Calculated properties

Measurements on unstrained Au (Fm-3m) find a volume of 16.88 Å³/atom (293 K, diffraction). When face-centered cubic Au (-3% axial strain in the [001] direction) is calculated with HSE06, the volume is 17.5 Å3/atom.
We ran r²SCAN+rVV10 on In4AlPAs4 (R3m) and found that its volume is 26.5 Å3/atom.
We ran PBEsol on Zr3W2AlC2 (No. 156) and found that its volume is 15.6 Å3/atom.
When Fr4ZnAs2 (No. 166) is calculated with PET-MAD-S 1.6+D3(BJ) (machine-learned potential), the volume is 44.9 Å3/atom.